compound; space group; measured; functional; result
double perovskite MnCoY2O6; -; -; r2SCAN+U; "average linear thermal expansion coefficient at 300 K 8.0 ppm/°C; mean coefficient of linear thermal expansion from 300 to 1000 K 9.4 ppm/°C; α_L (full QHA, 300 K) 8.3 ppm/°C; Gruneisen constant at 300 K 1.51; thermal pressure coefficient at 300 K 4.4 MPa/K; zero-point volume expansion 0.73 % of volume"
orthorhombic WB; -; WB (I41/amd): linear thermal expansion coefficient 6.9 10⁻⁶/K (293 to 2478 K, approximate); r2SCAN; "average linear thermal expansion coefficient at 300 K 5.6 ppm/°C; mean coefficient of linear thermal expansion from 300 to 1000 K 6.7 ppm/°C; α_L (full QHA, 300 K) 5.7 ppm/°C; Gruneisen constant at 300 K 1.94; thermal pressure coefficient at 300 K 5.9 MPa/K; zero-point volume expansion 0.52 % of volume"
face-centered cubic Ir; -; linear thermal expansion coefficient 6.4 10⁻⁶/K (fcc), Grüneisen parameter 2.39; r2SCAN; "average linear thermal expansion coefficient at 300 K 6.4 ppm/°C; mean coefficient of linear thermal expansion from 300 to 1000 K 6.7 ppm/°C; α_L (full QHA, 300 K) 6.7 ppm/°C; electronic thermal expansion coefficient α_el 0.1 ppm/°C; Gruneisen constant at 300 K 2.51; thermal pressure coefficient at 300 K 7.2 MPa/K"
Ta3B4; Immm; -; r2SCAN; "average linear thermal expansion coefficient at 300 K 5.2 ppm/°C; mean coefficient of linear thermal expansion from 300 to 1000 K 6.6 ppm/°C; α_L (full QHA, 300 K) 5.4 ppm/°C; Gruneisen constant at 300 K 1.66; thermal pressure coefficient at 300 K 4.7 MPa/K; zero-point volume expansion 0.61 % of volume"
Al3CuP2Se2; #115; -; r2SCAN; "average linear thermal expansion coefficient at 300 K 5.9 ppm/°C; mean coefficient of linear thermal expansion from 300 to 1000 K 6.7 ppm/°C; α_L (full QHA, 300 K) 6.0 ppm/°C; Gruneisen constant at 300 K 0.82; thermal pressure coefficient at 300 K 1.4 MPa/K; zero-point volume expansion 0.49 % of volume"
La3Te4; #220; Grüneisen parameter 1.76 (295 K, experimental thermodynamic value from Delaire et al. 2009); r2SCAN+rVV10; "average linear thermal expansion coefficient at 300 K 15.9 ppm/°C; mean coefficient of linear thermal expansion from 300 to 1000 K 16.4 ppm/°C; α_L (full QHA, 300 K) 17.6 ppm/°C; electronic thermal expansion coefficient α_el 0.2 ppm/°C; Gruneisen constant at 300 K 2.04; thermal pressure coefficient at 300 K 2.6 MPa/K"
BaTeS3; #62; -; r2SCAN+rVV10; "average linear thermal expansion coefficient at 300 K 20.0 ppm/°C; α_L (full QHA, 300 K) 23.0 ppm/°C; Gruneisen constant at 300 K 1.34; thermal pressure coefficient at 300 K 1.8 MPa/K; zero-point volume expansion 0.44 % of volume; 300 K volume 28.76 Å³ per atom"
Cu2SrO2; #141; density 5.54 g/cm³ (single crystal, X-ray density, X-ray diffraction); r2SCAN; "average linear thermal expansion coefficient at 300 K 14.0 ppm/°C; Gruneisen constant at 300 K 1.28; thermal pressure coefficient at 300 K 3.1 MPa/K; zero-point volume expansion 0.62 % of volume; 300 K volume 14.82 Å³ per atom; density at 300 K 5.53 g/cm³"